Simulation summary

A hafnium atom occupying a tantalum lattice site (site 1 of 3) in Ta₂S₃ (P6₃22, #182) (1 in 24) was studied in DFT (r2SCAN), where its lattice parameter a equals 5.754 angstrom, its c-axis lattice parameter equals 12.56 angstrom, its mean dopant–neighbour distance over the 6 closest atoms equals 2.530 angstrom and its atomic volume change ΔΩ/Ω_0 equals 0.534 %.

A neutral titanium-on-molybdenum antisite in Ti₂MoSi₂ (P4/mbm, #127) (40-atom cell) was studied in DFT (r2SCAN), where its average nearest-neighbor outward relaxation at the defect site equals 0.004 angstrom and its maximum host-atom displacement equals 0.022 angstrom.

Within EAM (force field), NiCu₄ (I4/mmm, #139) is found to have a wavenumber of the lowest-lying optical phonon at the Brillouin zone centre (negative if imaginary) of 100.8 cm^-1.

Within PET-MAD-S 1.6 (machine-learned potential), Mg₆In₈Ga (R3̄, #148) is found to have a volume of 23.5 Å3/atom.

KHBr₂ (P6₃/mmc, #194) was studied in hybrid DFT (HSE06), where its volume equals 37.4 Å3/atom.

Within r²SCAN+SOC, a tin atom occupying an antimony lattice site in half-Heusler TiNiSb (1 in 8) is found to have a density of electronic states g(E) within roughly 0.4 eV on either side of the Fermi level of 1.093 states/eV per atom.

Within DFT (r2SCAN), an arsenic atom occupying an oxygen lattice site (site 3 of 5) in K₂MgH₄Cr₂O₁₀ (P1̄, #2) (1 in 20) (remark: doubtful: it includes the strain energy of another functional's geometry) is found to have a substitution energy E_sub of 5.25 eV.

Within CAM-B3LYP, Ba₃SSe₂ (P3̄m1, #164) is found to have a calculated maximum bandgap in the neighbourhood of the Fermi energy of 5.779 eV and a calculated E_gap (HOMO-LUMO) of 5.779 eV.

Within DFT (LDA), the (010) surface of SnGeTe3 (Ima2) (12.6 Å film) is found to have a WF of 4.75 eV.

HfCuGeSi (P4/nmm, #129) was studied in TASK, where its density of electronic states g(E) within roughly 0.2 eV on either side of the Fermi level equals 0.336 states/eV per atom.

A neutral niobium-on-aluminum antisite in AlNbO₄ (P2/c, #13) (48-atom cell) was studied in SCAN, where its total magnetization of the cell equals 2 μB and its largest local spin magnetic moment μ_spin equals 0.900 μB.

TaNb₂Mo₅ (I4/mmm, #139) was studied in HSE12s, where its density of electronic states g(E) within roughly 0.2 eV on either side of the Fermi level equals 0.459 states/eV per atom.

Mn5Ir (P-62m) was studied in DFT (r2SCAN), where its density of electronic states g(E) within roughly 0.2 eV on either side of the Fermi level equals 1.103 states/eV per atom.

Within MACE-MPA-0 (machine-learned potential), La₆NO₅ (C2/m, #12) is found to have a volume of 16.9 Å3/atom.

CuIrS₂ (P2₁/m, #11) was studied in DFT (r2SCAN), where its calculated E_gap equals 1.04 eV.

Within hybrid DFT (HSE06), a (100) film of BaZn₂InSn (about 9 Å thick (on the ordered crystal's own axes), with Ag for the outermost In) is found to have a WF of 3.20 eV.

A substitutional molybdenum dopant in gray Se (3.7% Mo) was studied in r²SCAN+rVV10 (remark: doubtful: the moment doesn't fit the electron count, so bands are partly filled on this k-mesh), where its total magnetization of the cell equals 1 μB and its largest local spin magnetic moment μ_spin equals 1.171 μB.

Within AM05, a neutral scandium vacancy (site 2 of 2) in Sc₂TiVO₆ (R3, #146) (40-atom cell, from the pure elements) (remark: not the ground state; doubtful: it includes the strain energy of another functional's geometry) is found to have an E_form of 4.46 eV.

Within DFT-PBEsol, a Ti₅NbCo₄(1 1 0) slab (P4/mmm, #123) (8.3 Å film) is found to have a calculated E_gap of 0.00 eV.

Within DFT (r2SCAN), L12 NbRu3 (Pm-3m) is found to have an E_form of -0.15 eV per atom.

Zr₄MnRh₃ (P4/mmm, #123) was studied in r²SCAN+rVV10, where its density of electronic states g(E) within roughly 0.2 eV on either side of the Fermi level equals 0.703 states/eV per atom.

Within DFT-PBEsol, an iridium atom occupying a ruthenium lattice site in Ru₂ZnO₆ (P4₂/mnm, #136) (1 in 8) is found to have a substitution energy E_sub of 0.65 eV.

An iodine atom occupying a sulfur lattice site in kesterite-type Cu₂ZnSnS₄ (25% I) was studied in DFT-PBEsol, where its calculated maximum bandgap in the neighbourhood of the Fermi energy equals 0.475 eV and its calculated E_gap (HOMO-LUMO) equals 0.000 eV.

A zirconium atom occupying a magnesium lattice site in CaTi2O4-type MgAl₂O₄ (1 in 6) was studied in hybrid DFT (HSE06), where its calculated maximum bandgap in the neighbourhood of the Fermi energy equals 5.965 eV, its calculated E_gap (HOMO-LUMO) equals 0.613 eV, its total magnetization of the cell equals 0.000 μB and its largest local spin magnetic moment μ_spin equals 0.033 μB.

Ru₂Ni₃Cu₂ (R3m, #160) was studied in MACE-MPA-0 (machine-learned potential), where its wavenumber of the lowest-lying optical phonon at the Brillouin zone centre (negative if imaginary) equals 57.18 cm^-1.

Within DFT-PBEsol, VNi₆Ge₆ (P6/mmm, #191) is found to have a wavenumber of the lowest-lying optical phonon at the Brillouin zone centre (negative if imaginary) of -61.78 cm^-1.

EuOBr (P4/nmm) was studied in MACE-MPA-0 (machine-learned potential), where its volume equals 23.2 Å3/atom. In the lab, EuOBr (P4/nmm) shows a volume of 20.57 Å³/atom (diffraction).

Within hybrid DFT (HSE06), a Ge₃Si₂C(1 0 0) slab (I4̄m2, #119) (7.4 Å film, hydrogen-capped) is found to have a calculated min. direct gap of 1.078 eV.

Within DD-RSH-CAM, Ti substituting for Lu (7-fold site) in Lu3TaO7 (C2221) (1 in 12) is found to have a calculated maximum bandgap in the neighbourhood of the Fermi energy of 4.688 eV, a calculated E_gap (HOMO-LUMO) of 4.688 eV, a total magnetization of the cell of 1 μB and a largest local spin magnetic moment μ_spin of 0.765 μB.

Co₃In (Pm3̄m, #221) was studied in DFT (r2SCAN), where its density of electronic states g(E) within roughly 0.4 eV on either side of the Fermi level equals 1.171 states/eV per atom, its spin polarization P close to the Fermi level equals -72.36 % and its largest local spin magnetic moment μ_spin equals 1.786 μB.

The (100) surface of Ti4N3 (I4/mmm) (10.4 Å film) was studied in hybrid DFT (HSE06), where its calculated E_gap equals 0.00 eV.

Al substituting for Ga (site 2 of 5) in In3Ga5As7Sb (P1) (1 in 10) was studied in DFT (LDA) (remark: doubtful: it includes the strain energy of another functional's geometry), where its substitution energy E_sub equals -0.34 eV.